Simulation summary

* TlBiS2 [R3m]: PET-OMat-S (machine-learned potential) E_form -0.41 eV per atom
* orthorhombic AlGaInP3 [Imm2, no. 44]: PBEsol E_form -0.38 eV per atom
* cubic O8SiSn6 [F-43m, no. 216]: r2SCAN E_form -1.67 eV per atom
* InAl4P3Sb2 [R3m]: AM05 (remark: doubtful: it includes the strain energy of another functional's geometry) E_form -0.24 eV per atom
* tetragonal AsBeLi [P4/nmm, no. 129]: PET-MAD-S 1.6 (machine-learned potential) E_form -0.58 eV per atom
* tetragonal InNiPt2 [P4/mmm, no. 123]: HSE06 E_form -0.51 eV per atom
* cubic I6LiRb2Y [Fm-3m, no. 225]: WC E_form -1.74 eV per atom
* monoclinic Ba2Br2CN2 [C2/m, no. 12]: PBEsol E_form -1.54 eV per atom
* trigonal Mg3S4Te2Zn3 [P3m1, no. 156]: r2SCAN E_form -1.02 eV per atom
* tetragonal Cl4Cu2Mg [P-42m, no. 111]: r2SCAN+D3(BJ) E_form -1.21 eV per atom
* Ti3SiN2 [P63/mmc]: rev-vdW-DF2 (remark: doubtful: it includes the strain energy of another functional's geometry) E_form -1.54 eV per atom
* SrLa2S2H4 [I4/mmm]: PBEsol+D3(BJ)+SOC E_form -1.36 eV per atom
* hexagonal rubidium dichloroiodate (RbICl2) [P6_3/mmc, no. 194]: WC E_form -1.34 eV per atom; vs expt.: RbICl2 (Pnma): formation enthalpy -491.3 kJ/mol (powder, reaction calorimetry with aqueous silver nitrate)
* tetragonal AuLa3N3 [P4/mmm, no. 123]: PET-OMat-S (machine-learned potential) E_form -1.21 eV per atom
* hexagonal AlAu2Ca [P6_3/mmc, no. 194]: HSE06 E_form -0.65 eV per atom
* trigonal F6LiRbZn [P312, no. 149]: HSE06 E_form -1.86 eV per atom
* KCuCl2 [I-42d]: MS1 E_form -1.18 eV per atom
* orthorhombic Pb4S3SeSnTe [Imm2, no. 44]: r2SCAN E_form -0.56 eV per atom
* Ba2TaSnO6 [Fm-3m]: SCAN+rVV10 E_form -2.86 eV per atom
* Ba2CaSnSeS3 [Pm]: r2SCAN E_form -1.87 eV per atom
* orthorhombic Co4Si4TaZr [Cmmm, no. 65]: PBEsol E_form -0.73 eV per atom
* orthorhombic ordered KNa0.5Li0.5Te0.25Se0.75 [Fmm2, no. 42]: r2SCAN E_form -1.30 eV per atom
* tetragonal Al4V2Y [I4/mmm, no. 139]: TPSS E_form -0.36 eV per atom
* monoclinic ordered Sn0.5Si0.5PbO4 [P2/m, no. 10]: MACE-MPA-0 (machine-learned potential) E_form -1.52 eV per atom